Computed values

When Ti$_3$MoMn$_4$ (Fmmm) is calculated with SevenNet-0 (machine-learned potential) (remark: without LO-TO splitting), the highest optical phonon frequency at Γ is 292 cm^-1.

We ran HSE06 on Be$_2$Zn$_3$S$_5$ (R3m) and found that its calculated lowest direct band-gap energy E$_{dir}$ is 4.049 eV and its hole effective mass (harmonic mean over directions) is 0.498 mₑ.

We ran OFR2 on La$_4$RhAg$_2$In (R-3m) (+3% biaxial strain in the (0001) plane) and found that its electronic DOS in a window of about ±0.2 eV centered on the Fermi energy is 0.851 states/eV per atom.

When MgPbSnSe$_3$ (P3m1) is calculated with MACE-MPA-0 (machine-learned potential), the compression modulus is 50 GPa.

We ran PBEsol on Fe2Co4Si3Ge (Pmm2) (-1% uniaxial strain along [001]) and found that its electronic DOS in a window of about ±0.2 eV centered on the Fermi energy is 0.760 states/eV per atom, its spin polarization around the Fermi energy is -28.31 %, its largest local spin magnetic moment μ$_{spin}$ is 1.963 Bohr magnetons, its total energy per atom referenced to zero strain is 1.234 meV atom⁻¹ and its uniaxial stress (+ tensile, − compressive) is -2.974 GPa.

We ran r2SCAN on Pd$_4$Cu$_5$ (C2/m) (on the lattice of Pd4Ag5) and found that its avg. NN distance r$_{NN}$ is 2.778 Å and its mean bond length between the Cu site and its 12 nearest neighbours is 2.838 Å.

When BaFePtP$_2$ (F222) (-4.5% uniaxial strain along [110], other dimensions held) is calculated with PBEsol, the electronic DOS in a window of about ±0.4 eV centered on the Fermi energy is 0.668 states/eV per atom, the largest local spin magnetic moment μ$_{spin}$ is 0.814 Bohr magnetons, the total energy per atom referenced to zero strain is 15.51 meV atom⁻¹ and the uniaxial stress (+ tensile, − compressive) is -6.694 GPa.

We ran rigid-ion Morse (force field) on BaMgO$_2$ (P4/nmm) and found that its minimum optical phonon frequency ω$_{min}$ at the Γ point (imaginary modes negative) is 63.02 cm^-1.

We ran GFN1-xTB (tight binding) on GeC (P3m1) (-3% biaxial strain in the (0001) plane) (remark: doubtful: it relaxed to a cell whose proportions differ from the given one's by over 8%) and found that its atomic volume is 12.6 Å³/atom.

We ran r2SCAN+rVV10 on α-nickel molybdate (+2.4% biaxial strain in the (001) plane, other dimensions held) (remark: doubtful) and found that its CBM effective mass is 1.88 mₑ.

When In5Ga3Bi8 (C2/m) is calculated with SevenNet-l3i5 (machine-learned potential), the atomic volume is 29.9 Å³/atom.

We ran PBEsol on KSrCO$_3$F (P-6m2) (-1% biaxial strain in the (0001) plane) and found that its minimum optical phonon frequency ω$_{min}$ at the Γ point (imaginary modes negative) is 70.64 cm^-1, its average ε$_∞$ is 2.387, its static refractive index n(0) averaged over directions is 1.545 and its n$_e$ − n$_o$ is -0.123. Experimentally, unstrained KSrCO3F (P-6m2) has a size of the birefringence of 0.1117 (at 532 nm, refractive indices measured at five wavelengths).

When NbW4PtAl2 (Pm) is calculated with PET-OMAD-S (machine-learned potential), the atomic volume is 15.5 Å³/atom.

We ran r2SCAN on Ba2SrCdTe4 (P2/m) and found that its atomic volume is 38.4 Å³/atom.

We ran rSCAN on In4As3Sb (P-4m2) and found that its atomic volume is 30.0 Å³/atom.

We ran TPSS on SrRhO$_6$Cl (P312) and found that its calculated lowest direct band-gap energy E$_{dir}$ is 1.933 eV.

We ran WC on Sr2Au6Pb (Fm-3m) and found that its electronic DOS in a window of about ±0.2 eV centered on the Fermi energy is 0.317 states/eV per atom.

We ran PET-OMat-S (machine-learned potential) on TiAg (Pm-3m) and found that its Voigt–Reuss–Hill shear modulus is 24.30 GPa, its modulus of elasticity (Hill average) is 67.65 GPa, its stiffness matrix element C11 is 109.8 GPa, its stiffness matrix element C12 is 102.0 GPa, its stiffness matrix element C44 is 63.46 GPa and its Poisson's ratio (Voigt–Reuss–Hill average) is 0.392.

We ran BEEF-vdW on Mo$_5$Ge (Cmmm) and found that its formation energy per atom is 0.05 eV/atom.

When Ga$_5$Al$_3$Se$_7$S (P3m1) is calculated with mTASK, the calculated band gap is 1.89 eV.

When Bi$_2$RuFeO$_6$ (P4/mmm) (at 20 GPa) is calculated with HSE06, the calculated band gap is 0.00 eV.

We ran PBEsol on KCaHgSb (P-43m) (on the lattice of KBaHgSb) and found that its Voigt–Reuss–Hill shear modulus is 11.38 GPa, its modulus of elasticity (Hill average) is 26.51 GPa, its stiffness matrix element C11 is 34.87 GPa, its stiffness matrix element C12 is 2.38 GPa and its stiffness matrix element C44 is 8.93 GPa.

We ran HSE06 on Cs$_2$BaZn$_2$S$_4$ (C2/m) (on the lattice of Cs2BaZn2Se4) and found that its calculated band gap is 3.14 eV.

We ran LDA on Co7Pt (Fm-3m) (+3% biaxial strain in the (001) plane, other dimensions held) and found that its net magnetic moment μ is 1.48 μ_B/atom.

We ran r2SCAN+rVV10 on Sc$_2$TiBiO$_6$ (R3) (remark: doubtful: it includes the strain energy of another functional's geometry) and found that its formation energy per atom is -3.06 eV/atom.

When Ir$_7$Sn (Fm-3m) is calculated with r2SCAN, the calculated density is 20.45 g/cc, the avg. NN distance r$_{NN}$ is 2.760 Å, the a is 7.806 Å and the mean bond length between the Sn site and its 12 nearest neighbours is 2.760 Å.

We ran PET-OMat-S (machine-learned potential) on Zr$_2$SiC (P6$_3$/mmc) and found that its formation energy per atom is -0.80 eV/atom.

We ran SevenNet-l3i5 (machine-learned potential) on Ti$_3$Pt (Pm-3m) and found that its atomic volume is 16.4 Å³/atom. When Ti3Pt (Pm-3n) is measured, the volume is 15.91 Å³/atom (diffraction).

We ran HSE06 on Hf$_2$TiMo$_9$ (Immm) and found that its calculated band gap is 0.00 eV.

We ran PBEsol on NaRuO3 (P21/m) and found that its formation energy per atom is -1.22 eV/atom.

When Ge7Si (P-4m2) (+1% uniaxial strain along [100]) is calculated with Tersoff (force field), the atomic volume is 22.4 Å³/atom.

We ran LDA on Ge$_2$SnSSe$_5$ (Cm) (remark: doubtful: it includes the strain energy of another functional's geometry) and found that its formation energy per atom is -0.25 eV/atom.